Simulation summary

Within LDA, wurtzite InAs (remark: doubtful) is found to have a shear modulus (Hill average) of 25.58 GPa, a Young's modulus (Hill average) of 67.18 GPa, an elastic constant C11 of 95.96 GPa, an elastic constant C12 of 48.90 GPa, an elastic constant C13 of 33.65 GPa and an elastic constant C33 of 115.5 GPa. Experiment gives InAs (F-43m) a Young's modulus of 74 GPa. Experiment gives InAs (zincblende, F-43m) a shear modulus of 31.4 GPa (isotropic polycrystal average).

Zn2TiSnO6 (space group R3) was studied in HSE06, where its computed band gap equals 4.25 eV.

B6N5As (space group P-62m) was studied in GFN1-xTB (tight binding), where its lowest optical phonon at the zone centre (negative if imaginary) equals -202.1 cm⁻¹.

Within PBE, Sr3P4 (space group Fdd2) is found to have a formation energy of -0.98 eV per atom.

Within PBE, AlScGaInO6 (space group Cm) (uniaxial [010] strain of +3%) is found to have an energy relative to the unstrained cell of 7.523 meV/atom and a uniaxial stress, positive in tension of 6.642 GPa.

Within PBE, TiSi3O8 (space group C2) is found to have a volume of 17.6 Å³ per atom.

Within HSE06, a sheet of HfSSe is found to have a computed band gap of 1.42 eV.

Al2YGe2 (space group P-3m1) was studied in PBEsol, where its density equals 4.688 g/cm³, its mean distance to the nearest neighbour equals 2.620 Å, its lattice constant a equals 4.243 Å, its lattice constant c equals 6.545 Å and its mean distance from the Y site to its 6 nearest neighbours equals 2.965 Å. Experimentally, Al2YGe2 (P-3m1) has a = 4.205, c = 6.699 Å (diffraction).

Heusler MnCo2Sb (space group Fm-3m) was studied in PBE (remark: doubtful), where its density of states within about 0.2 eV of the Fermi level equals 0.332 states/eV per atom and its spin polarisation near the Fermi level equals 39.79 %.

Within PBEsol, CoPt3GeSi3 (space group Pm) is found to have a formation energy of -0.66 eV per atom.

ReO3-type WO3 (uniaxial [111] strain of +1.2%) was studied in GW (G₀W₀@PBEsol), where its computed band gap equals 1.14 eV. Experimentally, unstrained WO3 (γ, monoclinic I) has a band gap of 2.6 eV (298 K).

HfZrSiO6 (space group P2) was studied in PBEsol, where its volume equals 20.7 Å³ per atom.